vdW-DF3-opt2 predicts that the zirconium titanium nickel germanide ZrTiNi2Ge2 (#160) has an average volume per atom of 16 Å³/atom.
r2SCAN meta-GGA gives the chromium aluminum boride Cr2AlB (#194) (+1.6% uniaxial strain along [11-20], other dimensions held) an average nearest-neighbor distance of 2.160 Å, a minimum first-shell coordination distance d_min of Cr of 2.003 Å and a largest Cr–ligand distance in the first coordination shell of 2.014 Å.
DFT (PBEsol) gives Mg4SeO3 (Pm-3m) an average volume per atom of 13 Å³/atom.
r2SCAN meta-GGA gives C5NbSi3Ti (#156) a ΔH_f of -0.1 eV per atom.
N12-SX gives ordered Li3Sb0.5As0.5 (#129) (2 + 2 superlattice) a calculated band gap of 1.2 eV.
PET-OMat-S (machine-learned potential) predicts that intermetallic Mg2RhAu4 (#139) has a second-order elastic constant C44 of 52.58 GPa, a VRH Poisson's ratio of 0.333, a longitudinal sound velocity v_l (polycrystalline) of 3.615 km s⁻¹, a v_t (polycrystal) of 1.808 km s⁻¹ and a θ_D from the mean sound velocity of 228.3 K.
DFT (PBEsol) gives B2 ScAg (Pm-3m) a bulk modulus B_0 of 92 GPa.
DFT (PBEsol) predicts that Li2O4PTl (#121) (-1% uniaxial strain along [100]) has a strain energy E_s of 0.231 meV atom⁻¹ and a σ (uniaxial, tension positive) of -0.501 GPa.
OFR2 predicts that Ru2PdPtO8 (Immm) has an average DOS within approximately ±0.4 eV of the Fermi level of 0.600 states/eV per atom.
M06-SX gives ordered Ga0.4Al0.6N (#44) (at 15 GPa) a calculated band gap of 4.8 eV. In the lab, Ga0.4Al0.6N (alloy, wurtzite, P63mc) shows a band gap of 4.72 eV (film, 295 K, optical transmission).
MS2 predicts that intermetallic MgZnIn (#216) (on the lattice of MgAuIn) has an average DOS within approximately ±0.2 eV of the Fermi level of 0.337 states/eV per atom and a mean carrier speed at the Fermi energy of 10.71 10⁵ m/s.
DFT (PBEsol) gives intermetallic Mn2CoGa (#216) (+0.8% biaxial strain in the (111) plane) (remark: doubtful) a calculated band gap of 0.0 eV. In experiments on unstrained Mn2CoGa (F-43m), the band gap is 0 eV (metallic, no gap).
MACE-MPA-0 (machine-learned potential) gives yttrium monoaluminate (YAlO3) (#156) (-2% biaxial strain in the (0001) plane) an average volume per atom of 13 Å³/atom. Measurements on unstrained YAlO3 (P63/mmc) find a volume of 12.34 Å³/atom (diffraction).
DFT (PBEsol) gives Ge3Nb4SiTa4 (#38) (remark: doubtful) an average DOS within approximately ±0.4 eV of the Fermi level of 0.552 states/eV per atom.
DFT (PBEsol) gives LaPRu2Si (#107) an average volume per atom of 17 Å³/atom.
DFT (PBEsol) gives FeB-type lanthanum monosilicide an average volume per atom of 25 Å³/atom. Experiment gives it a volume of 25.16 Å³/atom (diffraction).
DFT (PBEsol) gives strontium thioaluminate (SrAl2S4) (#66) a lowest zone-center optical phonon frequency (negative if imaginary) of 58.67 1/cm, a direction-averaged lattice contribution to the thermal conductivity at 300 K of 3.873 W/(m K) and a direction-averaged lattice contribution to the thermal conductivity at 300 K with every element isotopically pure of 3.897 W/(m K).
Stillinger-Weber (force field) gives Cd2HgSSe2 (#156) a Hill-averaged shear modulus G_H of 29.08 GPa, a VRH Young's modulus of 74.24 GPa, a second-order elastic constant C11 of 97.26 GPa, a second-order elastic constant C12 of 35.67 GPa, a second-order elastic constant C13 of 32.95 GPa and a second-order elastic constant C33 of 100.8 GPa.
PET-MAD-S 1.6 (machine-learned potential) gives InB3P2Sb2 (P-4m2) a lowest zone-center optical phonon frequency (negative if imaginary) of 81.99 1/cm.
DFT-LDA gives InLiSSe (#24) a calculated lowest direct bandgap of 1.727 eV.
r2SCAN+D3(BJ) gives the lutetium nitride Lu2N (#166) an average DOS within approximately ±0.2 eV of the Fermi level of 0.691 states/eV per atom, a Hill-averaged shear modulus G_H of 45.83 GPa, a VRH Young's modulus of 119.4 GPa, a second-order elastic constant C11 of 216.3 GPa, a second-order elastic constant C12 of 61.06 GPa and a second-order elastic constant C13 of 37.80 GPa.
HSE06 hybrid DFT gives the potassium cadmium bismuth chloride KCdBiCl6 (#149) an effective mass of electrons of 1.06 m0.
HSE06 hybrid DFT predicts that intermetallic WNb (#227) has a calculated band gap of 0.0 eV.
DFT (PBEsol) predicts that the potassium titanium fluoride KTiF5 (#71) has a lowest zone-center optical phonon frequency (negative if imaginary) of 21.42 1/cm, an average ε_∞ of 2.114 and a polarization-averaged long-wavelength refractive index of 1.454.